compound & space group & system & measured & method & remark & result \\
\hline
cubic AlCoPtZr & F$\bar{4}$3m & - & - & GGA-PBEsol & - & net magnetization 0.3 μB per atom \\
tetragonal CoNiSn$_{4}$ & I422 & - & - & PET-OMat-S (machine-learned potential) & - & G$_{Hill}$ 43.18 GPa; VRH Young's modulus 111.7 GPa; elastic stiffness constant C$_{11}$ 163.6 GPa; elastic stiffness constant C$_{12}$ 45.99 GPa; elastic stiffness constant C$_{13}$ 57.71 GPa; elastic stiffness constant C$_{33}$ 162.3 GPa \\
trigonal Al$_{6}$As$_{7}$In$_{2}$Sb & P3m1 & - & - & PET-OMat-S (machine-learned potential) & - & bulk modulus K 57 GPa \\
AgCd2AlSe4 & Cm & - & - & PET-OMat-S (machine-learned potential) & - & atomic volume 28 Å³/atom \\
tetragonal Nb$_{3}$Ta$_{4}$W & P4/mmm & - & - & HSE & - & theoretical band-gap energy 0.0 eV \\
triclinic CH$_{3}$F$_{2}$NOS & P$\bar{1}$ & +2% biaxial strain in the (100) plane, other dimensions held & - & HSE06+BSE & - & E$_{b}$ (lowest direct exciton) 3.147 eV; lowest bright exciton energy 5.211 eV; index of refraction n at a wavelength of 589 nm accounting for electron-hole attraction 1.564 \\
Ti4MoGa & P4/mcc & - & - & r²SCAN & - & bulk modulus K 130 GPa \\
tetragonal Au$_{2}$CoPd & P4/mmm & - & - & r²SCAN & doubtful: it includes the strain energy of another functional's geometry & heat of formation 0.1 eV per atom \\
trigonal B$_{6}$NP$_{3}$Sb$_{2}$ & P3m1 & - & - & MACE-MPA-0 (machine-learned potential) & - & heat of formation 0.2 eV per atom \\
tetragonal MgO$_{4}$Sn$_{3}$ & P4mm & at 1 GPa & - & revTPSS & - & orientationally averaged effective hole mass (harmonic average) 0.896 m_0 \\
tetragonal FeSi$_{5}$ & I4/mcm & -3% biaxial strain in the (001) plane, other dimensions held & - & r²SCAN & - & avg. NN distance r$_{NN}$ 2.324 Å; minimum first-shell distance around Si 2.293 Å; largest Si–ligand distance in the first coordination shell 2.660 Å \\
beta-niobium subcarbide & - & -3% uniaxial strain along [11-20] & - & GGA-PBEsol & - & DOS within ~0.2 eV of E$_{F}$ 0.444 states/eV per atom; E$_{strain}$ 12.89 meV atom⁻¹; uniaxial stress (+ tensile, − compressive) -9.741 GPa \\
monoclinic AuPd$_{3}$Ta$_{4}$ & Pm & - & - & WC & doubtful: it includes the strain energy of another functional's geometry & heat of formation -0.2 eV per atom \\
triclinic C$_{9}$H$_{8}$BrNO$_{2}$ & P$\bar{1}$ & at 8 GPa & - & HSE06+D3 & - & theoretical E$_{g}$ (direct) 2.217 eV; orientationally averaged effective hole mass (harmonic average) 0.748 m_0 \\
monoclinic Al$_{3}$InLa$_{4}$Zn$_{4}$ & Pm & -0.75% uniaxial strain along [100] & - & GGA-PBEsol & - & atomic volume 23 Å³/atom \\
rhombohedral cesium hexafluoroiodate(V) & R$\bar{3}$ & - & - & GGA-PBEsol & doubtful & orientationally averaged effective hole mass (harmonic average) 3.793 m_0 \\
hexagonal GaRhU & P$\bar{6}$2m & - & band gap 0 eV (ZrNiAl type, a metal, no gap) & r²SCAN & - & theoretical band-gap energy 0.0 eV \\
tetragonal Mg$_{3}$N$_{4}$W & I$\bar{4}$2m & - & - & MACE-MPA-0 (machine-learned potential) & - & wavenumber of the lowest-lying optical phonon at the Brillouin zone centre (negative if imaginary) 213.9 1/cm \\
cubic CoH$_{6}$Rb$_{3}$ & Fm$\bar{3}$m & -1.2% biaxial strain in the (111) plane & - & GGA-PBEsol & - & median energy of optical transitions 6.278 eV; E$_{strain}$ 0.820 meV atom⁻¹; mean in-plane stress (negative in compression) -0.596 GPa \\
trigonal LiNaS$_{4}$Ta$_{2}$ & P$\bar{3}$m1 & - & - & r²SCAN & - & heat of formation -1.4 eV per atom \\
orthorhombic Ag$_{2}$SnTl$_{3}$Zr$_{2}$ & Fmmm & - & - & r²SCAN & - & atomic volume 22 Å³/atom \\
monoclinic Co$_{4}$Cu$_{5}$Ni & P2/m & -0.8% uniaxial strain along [100] & - & EV93 & - & net magnetization 0.7 μB per atom \\
trigonal Ba$_{3}$Ca$_{2}$Nb$_{4}$O$_{15}$ & P3m1 & - & - & DD-PBE0 & - & theoretical E$_{g}$ (direct) 4.426 eV \\
trigonal Cd$_{2}$Hg$_{2}$SeTe$_{3}$ & P3m1 & - & - & r²SCAN & - & heat of formation -0.4 eV per atom \\
hexagonal copper chromium disulfide & P6$_{3}$/mmc & - & CuCrS2 (R3m): band gap 0.83 eV (nanostructure, UV-vis-NIR absorption) & vdW-DF & - & theoretical band-gap energy 0.7 eV \\
monoclinic Cu$_{6}$S$_{4}$Se$_{3}$TeV$_{2}$ & Cm & - & - & SevenNet-0+D3(BJ) (machine-learned potential) & - & atomic volume 20 Å³/atom \\
ilmenite-type zinc metatitanate & - & +1% biaxial strain in the (0001) plane & - & mBJ & doubtful & orientationally averaged effective hole mass (harmonic average) 1.829 m_0 \\
tetragonal NiPRh & P4/nmm & - & - & GGA-PBEsol & - & DOS within ~0.2 eV of E$_{F}$ 0.135 states/eV per atom; G$_{Hill}$ 92.50 GPa; VRH Young's modulus 247.2 GPa; elastic stiffness constant C$_{11}$ 325.3 GPa; elastic stiffness constant C$_{12}$ 198.1 GPa; elastic stiffness constant C$_{13}$ 196.1 GPa \\
tetragonal In$_{4}$NiPd & P4/mmm & on the lattice of PdAuIn4 & - & WC & - & DOS within ~0.2 eV of E$_{F}$ 0.481 states/eV per atom \\
rhombohedral FeLa$_{2}$LiO$_{6}$ & R$\bar{3}$ & -1.5% uniaxial strain along [0001] & - & PBEsol+SOC & not the ground state & m$_{e}$* 1.11 m_0 \\
tetragonal Al$_{2}$CoFeIr$_{2}$Ta$_{2}$ & P$\bar{4}$m2 & - & - & GGA-PBEsol & - & mass density 13.55 g/cm3; avg. NN distance r$_{NN}$ 2.625 Å; a-axis length 4.299 Å; cell parameter along the c axis 6.067 Å; mean Ta-site bond distance (CN = 8) 2.631 Å \\
TiPt2S3Se3 & Cm & - & - & rev-vdW-DF2 & - & atomic volume 20 Å³/atom \\